Simulation summary

Within r2SCAN meta-GGA, Hf₄NbC₃N₂ (Imm2, orthorhombic) is found to have a length of lattice vector a of 3.239 Å, a unit cell dimension b of 4.536 Å, a c lattice constant of 16.13 Å, a ρ of 12.20 g/cm^3, a mean nearest-neighbor separation of 2.250 Å and a mean separation ⟨d⟩ between hafnium and its 6 closest neighbors of 2.278 Å.

Sn incorporated on the In sublattice in In₂PN (P4̄m2, tetragonal) (sublattice concentration 1/16) was studied in DFT (PBE), where its length of lattice vector a equals 3.896 Å, its c lattice constant equals 5.504 Å, its average bond length at the dopant site (4 nearest neighbors) equals 2.346 Å and its volume change per atom equals 0.243 %.

In incorporated on the Ti sublattice in TiSiO₄ (F4̄3m, cubic) (sublattice concentration 1/4) was studied in DFT (PBEsol), where its length of lattice vector a equals 8.016 Å, its average bond length at the dopant site (4 nearest neighbors) equals 1.979 Å and its volume change per atom equals 4.149 %.

Within r2SCAN meta-GGA, Sn incorporated on the Sb sublattice in CsHgSb (P6₃/mmc, hexagonal) (Sn doping level: 25%) is found to have a length of lattice vector a of 4.894 Å, a c lattice constant of 11.86 Å, an average bond length at the dopant site (3 nearest neighbors) of 2.826 Å and a volume change per atom of 0.413 %.

ZrSn₃O₈ (Immm, orthorhombic) was studied in r2SCAN meta-GGA, where its length of lattice vector a equals 6.448 Å, its unit cell dimension b equals 6.766 Å and its c lattice constant equals 6.802 Å.

Within DFT (PBEsol), a film with its surfaces parallel to the (101̄0) planes of KSnAs (slab thickness of about 7 Å) is found to have a length of lattice vector a of 4.099 Å, a unit cell dimension b of 12.69 Å, a mean nearest-neighbor separation of 2.844 Å and a thickness d from the bottommost to the topmost atom of 6.132 Å.

Within DFT (PBEsol), Si incorporated on the B sublattice (next to 5 B and 1 C) in rhombohedral B₄C (Si doping level: 8.33%) is found to have a length of lattice vector a of 5.745 Å, a c lattice constant of 12.37 Å, an average bond length at the dopant site (6 nearest neighbors) of 1.967 Å and a volume change per atom of 7.743 %.

A (10-10) film of PtTe (about 7 Å thick) was studied in DFT (PBEsol), where its length of lattice vector a equals 4.221 Å, its unit cell dimension b equals 5.547 Å, its mean nearest-neighbor separation equals 2.741 Å and its thickness d from the bottommost to the topmost atom equals 5.804 Å.

Within DFT (PBEsol), a 2D sheet of TaPtS₃Se is found to have a length of lattice vector a of 3.418 Å, a unit cell dimension b of 5.875 Å, a mean nearest-neighbor separation of 2.418 Å, a thickness d from the bottommost to the topmost atom of 3.240 Å and a mean separation ⟨d⟩ between selenium and its 3 closest neighbors of 2.580 Å.

NbWS₄ (Cm, monoclinic) was studied in PBE+D3(BJ), where its length of lattice vector a equals 11.91 Å, its unit cell dimension b equals 3.230 Å, its c lattice constant equals 5.608 Å, its ρ equals 6.316 g/cm^3, its mean nearest-neighbor separation equals 2.417 Å and its cell angle beta (conventional cell) equals 99.17 °.

Al3B2P2As3 (R3m) was studied in DFT (PBE), where its length of lattice vector a equals 3.726 Å, its c lattice constant equals 46.57 Å, its ρ equals 3.463 g/cm^3, its mean nearest-neighbor separation equals 2.199 Å and its shortest interatomic contact equals 1.972 Å.

Within DFT (PBEsol), cubic perovskite CsCdBr₃ (Pm3̄m, cubic) is found to have a length of lattice vector a of 5.484 Å, a ρ of 4.883 g/cm^3, a mean nearest-neighbor separation of 2.969 Å and a mean separation ⟨d⟩ between cesium and its 12 closest neighbors of 3.878 Å. Measurements on it find a = 5.33 Å (diffraction). Measurements on CsCdBr3 (hexagonal, P63/mmc) find a density of 4.77 g/cm³.

AuGa (Pnma, orthorhombic) was studied in r2SCAN meta-GGA, where its length of lattice vector a equals 6.069 Å, its unit cell dimension b equals 3.682 Å, its c lattice constant equals 6.350 Å, its ρ equals 12.48 g/cm^3, its mean nearest-neighbor separation equals 2.601 Å and its shortest interatomic contact equals 2.601 Å. When it is measured, a = 6.267, b = 3.421, c = 6.397 Å (diffraction, on the paper's own axes).

Ga incorporated on the Sn sublattice in α-SnO (P4/nmm, tetragonal) (sublattice concentration 1/16) was studied in r2SCAN+rVV10, where its length of lattice vector a equals 3.758 Å, its c lattice constant equals 4.709 Å, its average bond length at the dopant site (4 nearest neighbors) equals 2.142 Å and its volume change per atom equals -2.896 %.

Within DFT (PBE), Zn incorporated on the Ge sublattice in WGeSi (I4mm, tetragonal) (sublattice concentration 1/9) is found to have a length of lattice vector a of 3.278 Å, a c lattice constant of 8.123 Å, an average bond length at the dopant site (10 nearest neighbors) of 2.691 Å and a volume change per atom of -0.115 %.

Ga incorporated on the Si sublattice (site 3 of 5) in Ge₃Si₅ (Cm, monoclinic) (sublattice concentration 1/20) was studied in DFT-LDA, where its length of lattice vector a equals 14.44 Å, its unit cell dimension b equals 3.873 Å, its c lattice constant equals 6.675 Å and its volume change per atom equals 0.424 %.